Simulation summary

## Co₃O₂F₄ in P2₁/c
hybrid DFT (HSE06) results
calculated smallest valence-to-conduction band separation at the same k-point: 2.28 eV

## BaAgBi in P6₃/mmc
r²SCAN+rVV10 results
mean atomic volume: 32.7 Å³ per atom
experiment: volume = 32.39 Å³/atom (diffraction)